First-principles data

Within LDA, a free-standing 2D crystal of MoV2O8 in No. 8 (2 layers thick) is found to have a mean electron effective mass of 1.00 electron masses.

Within MACE-MPA-0 (machine-learned potential), tetragonal hafnium(IV) oxide is found to have a volume of 11.3 Å³ per atom. Experiment gives HfO2 (P21/c) a volume of 11.53 Å³/atom (diffraction).

Al6As4SbP in No. 8 was studied in GGA-PBE, where its mean electronic relative permittivity equals 9.850.

Within HSE06, the (11-20) surface of AlB3N4 in P3m1 (4.1 Å film) is found to have a computed band gap of 2.95 eV.

KLaNb2O6 in P4/mmm was studied in GGA-PBE, where its density of states within about 0.4 eV of the Fermi level equals 0.314 states/eV per atom.

Within r²SCAN, Ni3CoHf2Si4 in No. 21 is found to have a net magnetic moment of 0.14 μB per atom.

Within HSE06, the (11-20) face of K2HCl in No. 166 (8.6 Å thick layer) is found to have a computed band gap of 3.77 eV.

ordered Ta0.5Nb0.5P in No. 44 was studied in PET-MAD-S 1.6 (machine-learned potential), where its formation energy equals -1.06 eV per atom.

The (10-10) face of Cd2MgO3 in No. 164 (8.4 Å thick layer) was studied in GGA-PBE, where its mean distance to the nearest neighbour equals 2.143 Å, its distance between the film's outermost nuclei equals 7.258 Å and its shortest distance between two atoms equals 1.974 Å.

Sb_Se (next to 3 W) in WTaS2Se2 in No. 156 (1 out of 8) was studied in r²SCAN+rVV10, where its substitution energy equals 2.27 eV.

Neutral V_Se (site 1 of 2) in Cd3S2Se in No. 156 (supercell of 36 atoms) was studied in GGA-PBE, where its mean outward shift of the defect site's first shell of neighbours equals -0.284 Å and its largest shift of a host atom equals 0.567 Å.

Within PBE+D3(BJ), antimony orthophosphate in No. 11 is found to have a volume of 13.5 Å³ per atom.

Within GGA-PBEsol, Pd2GeSi in P21/m is found to have a bulk modulus of 156 GPa.

C_N in a sheet of Y2BNBr2 (1 out of 4) was studied in PW91, where its density of states within about 0.4 eV of the Fermi level equals 0.270 states/eV per atom.

The (100) face of IrTiSi2 in No. 31 (3.9 Å thick layer) was studied in r²SCAN, where its density of states within about 0.2 eV of the Fermi level equals 0.902 states/eV per atom.

Mg3SeTe2 in No. 12 was studied in r²SCAN, where its lattice constant a equals 21.26 Å, its lattice constant b equals 4.096 Å, its lattice constant c equals 7.097 Å, its density equals 4.639 g/cm³, its mean distance to the nearest neighbour equals 2.846 Å and its β of the conventional cell equals 109.4 °.

Pb_Ag in sylvanite (AgAuTe4) (1 out of 4) was studied in GGA-PBEsol, where its lattice constant a equals 8.876 Å, its lattice constant b equals 4.329 Å, its lattice constant c equals 10.28 Å, its mean distance from the doped site to its 6 nearest neighbours equals 3.087 Å and its change in volume per atom equals 1.146 %.

Within GGA-PBEsol, the (001) face of VHfO4 in No. 4 (5.0 Å thick layer) is found to have a net magnetic moment of 0.17 μB per atom.

A neutral S-on-Mo antisite in TaMoS4 in P-3m1 (36-atom cell) was studied in LDA (remark: doubtful), where its density of states within about 0.4 eV of the Fermi level equals 0.432 states/eV per atom.

ordered TiSi0.5Ge0.5 in No. 12 was studied in GGA-PBE, where its lowest optical phonon at the zone centre (negative if imaginary) equals 90.00 cm⁻¹.

A free-standing 2D crystal of ordered InTe0.5S0.5 was studied in GGA-PBEsol (remark: doubtful), where its electron affinity equals 4.25 eV.

A (100)-cut slab of Au3Pd2 (approximately 8 Å thick, {211} in cubic notation) was studied in GGA-PBEsol, where its work function equals 5.15 eV.

Within GGA-PBE, neutral Al_Ga in AlGaIn2N4 in No. 82 (32-atom supercell, referenced to the pure elements) is found to have a formation energy of -1.82 eV.

Within r²SCAN+D3(BJ), a free-standing 2D crystal of Ga3In3Se2Te4 in No. 8 (1L) is found to have a cleavage energy of 0.23 J/m².